Calculated properties

PbMn2OF4 in Imm2 / r²SCAN+U / largest altermagnetic splitting between spin-up and spin-down bands 0.17 eV / mean altermagnetic band splitting 0.032 eV / E(lowest non-altermagnetic order) − E(lowest altermagnetic order) 0.9 meV per magnetic atom
Ba2YGaTe5 in Ima2 / r2SCAN / average volume per atom 39.4 Å³/atom; vs experiment: Ba2YGaTe5 (Cmc21): volume = 34.73 Å³/atom (153 K, diffraction)
FeCo3B4 in Pmm2 / r2SCAN / average volume per atom 7.7 Å³/atom
Cs2PdF4 in C2/m / r2SCAN / average volume per atom 22.8 Å³/atom
BaSc2S4 in Cmcm / r²SCAN+rVV10 / formation energy -2.31 eV/atom
Cs2KAuF6 in P4/mmm / r²SCAN+rVV10 / net magnetization 0.00 μB/atom
Cs2CuAuS2 in C2/m / r2SCAN / formation energy -0.89 eV/atom
grattarolaite (Fe3O3(PO4)) / r²SCAN+U+rVV10 / average volume per atom 11.5 Å³/atom; vs experiment: volume = 11.54 Å³/atom (diffraction)
BaYFe2O5 in Pmma / r2SCAN / mass per unit volume 6.04 g/cm^3 / decomposition energy ΔEd (compound minus competing phases) 35 meV per atom / crystal binding energy relative to isolated atoms 5.85 eV/atom
silver bismuthate in Im-3 / r2SCAN / mass per unit volume 8.58 g/cm^3 / decomposition energy ΔEd (compound minus competing phases) 37 meV per atom / crystal binding energy relative to isolated atoms 3.42 eV/atom / density of states at the Fermi energy 0.39 per eV per atom; vs experiment: AgBiO3 (ilmenite-type, R-3): density = 8.18 g/cm³ (296 K, from unit cell, neutron powder diffraction)
ZrSnSe3 in Pnma / r²SCAN+rVV10 / mass per unit volume 5.47 g/cm^3 / decomposition energy ΔEd (compound minus competing phases) -2 meV per atom / crystal binding energy relative to isolated atoms 4.65 eV/atom
LuAgSe2 in P-3m1 / r²SCAN+rVV10 / average volume per atom 22.9 Å³/atom
TlMnO3 in Pnma / r²SCAN+U / calculated band gap 0.00 eV
Li2EuGeSe4 in I-42m / r2SCAN / average volume per atom 23.7 Å³/atom
Ba3(BO3)P in R3m / r²SCAN+rVV10 / formation energy -2.48 eV/atom
GdMgNiSn in F-43m / PBE / net magnetization 0.00 μB/atom